{"compound": "Ba4SiGeO8", "space_group": "Pmn21, orthorhombic", "method": "PET-OMat-S (machine-learned potential)", "V/N [Å3/atom]": 17.1}
{"compound": "Ti3Ru", "space_group": "Immm, orthorhombic", "system": "biaxially strained by +2% in the (001) plane", "method": "PBEsol", "V/N [Å3/atom]": 15.6}
{"compound": "SiGe", "space_group": "Imm2, orthorhombic", "system": "biaxially strained by -0.8% in the (001) plane", "method": "PBEsol", "V/N [Å3/atom]": 22.3}
{"compound": "Pt3Si", "space_group": "Pm-3m, cubic", "method": "vdW-DF-cx", "V/N [Å3/atom]": 14.5}
{"compound": "chalcopyrite CuGaS2", "system": "uniaxially strained by -1% along [110]", "method": "PET-OMat-S (machine-learned potential)", "V/N [Å3/atom]": 19.0, "expt.": "unstrained CuGaS2 (I-42d): volume = 18.72 Å³/atom (diffraction)"}
{"compound": "W2IrAg", "space_group": "Pmmm, orthorhombic", "method": "r²SCAN", "V/N [Å3/atom]": 15.4}
{"compound": "NaMgBN2", "space_group": "I-4m2, tetragonal", "method": "SevenNet-0 (machine-learned potential)", "V/N [Å3/atom]": 15.2}
{"compound": "Hf2Ru6B", "space_group": "Fm-3m, cubic", "method": "WC", "V/N [Å3/atom]": 14.1}
{"compound": "Nb3Se2Te4", "space_group": "P3m1, trigonal", "method": "LDA", "V/N [Å3/atom]": 23.9}
{"compound": "B19 WIr", "space_group": "Pmma", "system": "+1.5% biaxial strain in the (100) plane", "method": "r²SCAN", "V/N [Å3/atom]": 15.2, "expt.": "unstrained WIr (Pmma): volume = 14.78 Å³/atom (diffraction)"}
{"compound": "Pt2Cu3Ag3", "space_group": "Fmmm", "method": "r²SCAN", "V/N [Å3/atom]": 14.6}
{"compound": "Li2PbGeCl6", "space_group": "R3, rhombohedral", "method": "HISS", "V/N [Å3/atom]": 25.1}